Task: estimate the r²SCAN+rVV10 result for Pd4Se [P-42_1c, No. 114].
Answer: mean atomic volume 16 A^3/atom

Task: estimate the r²SCAN+rVV10 result for Sb3Se2 [R-3m, No. 166].
Answer: mean atomic volume 28 A^3/atom

Task: estimate the r²SCAN result for OsGe [P2_13, No. 198].
Answer: mean atomic volume 15 A^3/atom

Task: estimate the r²SCAN result for Ta4AlC2 [Cmcm].
Answer: mean atomic volume 14 A^3/atom

Task: estimate the r²SCAN+rVV10 result for Cd8Zn3ReTe12 [P1, No. 1].
Answer: mean atomic volume 32 A^3/atom

Task: estimate the r²SCAN+rVV10 result for CaNi3Al2 [P6/mmm].
Answer: mean atomic volume 15 A^3/atom

Q: What does r²SCAN+rVV10 give for Nb2Ni5Te6 [P-1, No. 2]?
A: The mean atomic volume is 20 A^3/atom.

Task: estimate the r²SCANh result for Y7RhV8O32 [I-4].
Answer: mean atomic volume 12 A^3/atom

Task: estimate the r²SCAN result for La4Pt2Bi [I-42d, No. 122].
Answer: mean atomic volume 31 A^3/atom

Q: What does r²SCAN+rVV10 give for AlTeI [P2_1/c, No. 14]?
A: The mean atomic volume is 36 A^3/atom.

Task: estimate the r²SCAN+rVV10 result for anti-K2NiF4-type Ca4Bi2O.
Answer: mean atomic volume 26 A^3/atom

Task: estimate the vdW-DF-cx result for tellurobismuthite (dibismuth tritelluride).
Answer: mean atomic volume 34 A^3/atom
Experimentally, it has a volume of 33.95 Å³/atom (diffraction).

Q: What does HSE give for Ca3BN3 [P4/mmm, No. 123]?
A: The mean atomic volume is 15 A^3/atom.
As measured, it has a volume of 14.78 Å³/atom (diffraction).

Task: estimate the r²SCAN result for ZrIr7 [Fm-3m, No. 225].
Answer: mean atomic volume 15 A^3/atom

Task: estimate the r²SCAN result for La2Ni4GeP3 [P4mm, No. 99].
Answer: mean atomic volume 16 A^3/atom

Q: What does r²SCAN give for Hf7N [R-3, No. 148]?
A: The mean atomic volume is 20 A^3/atom.

Q: What does r²SCAN+rVV10 give for Mg5CdS6 [P31m, No. 157]?
A: The mean atomic volume is 23 A^3/atom.

Task: estimate the r²SCAN result for orthorhombic perovskite lanthanum manganese oxide.
Answer: mean atomic volume 12 A^3/atom
In experiments on it, the volume is 12.14 Å³/atom (diffraction).

Q: What does r²SCAN+rVV10 give for K2Pb3(CO3)3F2 [P6_3/mmc, No. 194]?
A: The mean atomic volume is 15 A^3/atom.
Measurements on it find a volume of 14.87 Å³/atom (293 K, diffraction).

Q: What does r²SCAN+rVV10 give for monoclinic nickel diphosphide [C2/c, No. 15]?
A: The mean atomic volume is 15 A^3/atom.
As measured, NiP2 (C2/c) has a volume of 14.59 Å³/atom (diffraction).

Q: What does r²SCAN give for Ta6V7 [R-3m, No. 166]?
A: The mean atomic volume is 16 A^3/atom.

Q: What does r²SCAN give for antiperovskite Ca3AuN?
A: The mean atomic volume is 22 A^3/atom.
Experimentally, it has a volume of 22.42 Å³/atom (diffraction).

Task: estimate the r²SCAN result for NaTaN2 [P2/c].
Answer: mean atomic volume 12 A^3/atom

Task: estimate the r²SCAN result for CaCeAg4 [Imm2].
Answer: mean atomic volume 24 A^3/atom

Task: estimate the r²SCAN+rVV10 result for HfCd7In16Ge8As32 [I-42m].
Answer: mean atomic volume 27 A^3/atom

Task: estimate the r²SCAN result for Ba5ZnIr4O18 [P1, No. 1].
Answer: mean atomic volume 15 A^3/atom

Task: estimate the r²SCAN+rVV10 result for Cs2Ag2ZrTe4 [C222].
Answer: mean atomic volume 36 A^3/atom
Measurements on it find a volume of 35.74 Å³/atom (diffraction).

Q: What does r²SCAN give for Zr2Ta3Ge4 [Pnma, No. 62]?
A: The mean atomic volume is 17 A^3/atom.

Q: What does HSE give for TlAgSe [Pnma, No. 62]?
A: The mean atomic volume is 25 A^3/atom.
When it is measured, the volume is 25.11 Å³/atom (diffraction).

Task: estimate the r²SCAN+rVV10 result for Hf6Zr3N [R-3m, No. 166].
Answer: mean atomic volume 21 A^3/atom

Task: estimate the r²SCAN result for gamma-brass Ag5Cd8.
Answer: mean atomic volume 19 A^3/atom
As measured, it has a volume of 19.00 Å³/atom (diffraction).

Task: estimate the r²SCAN result for La2Rh2Cd [P4/mbm].
Answer: mean atomic volume 23 A^3/atom